Simulation summary

* trigonal MoZr2N3 (space group P-3m1): PET-OMat-S (machine-learned potential) (remark: without LO-TO splitting) highest Γ-point phonon frequency 521 cm^-1
* tetragonal cesium superoxide, +1% biaxial strain in the (001) plane: DFT (r2SCAN) (remark: without LO-TO splitting) highest Γ-point phonon frequency 1208 cm^-1; vs measured: unstrained CsO2 (I4/mmm): highest zone-centre phonon 1136 cm⁻¹ (single crystal, Raman)
* theta-tantalum nitride (space group P-6m2): DFT (PBEsol) (remark: without LO-TO splitting) highest Γ-point phonon frequency 555 cm^-1
* trigonal MnZn5O6 (space group P3m1): PET-OMat-S (machine-learned potential) (remark: without LO-TO splitting) highest Γ-point phonon frequency 524 cm^-1
* SnSi3C2Ge2 (space group P3m1): MACE-MPA-0 (machine-learned potential) (remark: without LO-TO splitting) highest Γ-point phonon frequency 737 cm^-1
* TiO2 (space group P42/nmc), on the lattice of HfO2: DFT (PBEsol) (remark: without LO-TO splitting) highest Γ-point phonon frequency 569 cm^-1; vs measured: unstrained TiO2 (rutile, P42/mnm): highest zone-centre phonon 826 cm⁻¹ (B2g, highest Raman-active mode)
* zinc-blende gallium nitride (space group F-43m), -1.2% biaxial strain in the (110) plane: DFT (PBE) (remark: without LO-TO splitting) highest Γ-point phonon frequency 534 cm^-1; vs measured: unstrained GaN (F-43m): highest zone-centre phonon 552 cm⁻¹
* monoclinic Zn3As2S2Cl8 (space group C2/m): PET-MAD-S 1.6 (machine-learned potential) (remark: without LO-TO splitting) highest Γ-point phonon frequency 399 cm^-1
* rhombohedral MgI2 (magnesium iodide) (space group R-3m), -0.8% biaxial strain in the (0001) plane: PBE+D4 (remark: without LO-TO splitting) highest Γ-point phonon frequency 271 cm^-1
* tetragonal TiMoIr3Co3 (space group P-4m2): MACE-MPA-0 (machine-learned potential) (remark: without LO-TO splitting) highest Γ-point phonon frequency 252 cm^-1
* Li3N (space group P6/mmm), +1% biaxial strain in the (0001) plane, other dimensions held: PET-OMAD-S+D3(BJ) (machine-learned potential) (remark: without LO-TO splitting) highest Γ-point phonon frequency 758 cm^-1
* rhombohedral ZnPtAs2 (space group R3m): PET-MAD-S 1.6 (machine-learned potential) (remark: without LO-TO splitting) highest Γ-point phonon frequency 253 cm^-1
* tetragonal LaSc2S4I (space group P4/mmm): PET-MAD-S 1.6 (machine-learned potential) (remark: without LO-TO splitting) highest Γ-point phonon frequency 300 cm^-1
* InS (indium monosulfide), nanosheet: DFT (PBE) (remark: without LO-TO splitting) highest Γ-point phonon frequency 280 cm^-1
* Ge3P4 (space group P31c): MACE-MPA-0 (machine-learned potential) (remark: without LO-TO splitting) highest Γ-point phonon frequency 359 cm^-1
* rock-salt AgBr (space group Fm-3m): PBE+D4 (remark: without LO-TO splitting) highest Γ-point phonon frequency 88 cm^-1; vs measured: highest zone-centre phonon 85 cm⁻¹ (25 K, far-infrared reflection)
* hcp yttrium (space group P63/mmc), -1.2% biaxial strain in the (0001) plane: DFT (PBEsol) (remark: without LO-TO splitting) highest Γ-point phonon frequency 146 cm^-1
* BaAg5 (space group P6/mmm), on the lattice of BaSn5: MACE-MPA-0 (machine-learned potential) (remark: without LO-TO splitting) highest Γ-point phonon frequency 114 cm^-1
* tetragonal CdHgTe2 (space group P-4m2), +1% biaxial strain in the (100) plane: DFT (PBEsol) (remark: without LO-TO splitting) highest Γ-point phonon frequency 144 cm^-1
* tetragonal Al2AsP (space group P-4m2), +3% uniaxial strain along [001]: PBE+D3(BJ) (remark: without LO-TO splitting) highest Γ-point phonon frequency 413 cm^-1
* tetragonal CdZnTe2 (space group P-4m2): DFT (LDA) (remark: without LO-TO splitting) highest Γ-point phonon frequency 183 cm^-1
* tetragonal Nb3MoCo12 (space group P4/mmm): SevenNet-0 (machine-learned potential) (remark: without LO-TO splitting) highest Γ-point phonon frequency 240 cm^-1
* cubic Sn3C5 (space group P-43m): DFT (PBEsol) (remark: without LO-TO splitting) highest Γ-point phonon frequency 682 cm^-1
* AlIn2GaAs2Bi2 (space group Pmm2): DFT (LDA) (remark: without LO-TO splitting) highest Γ-point phonon frequency 310 cm^-1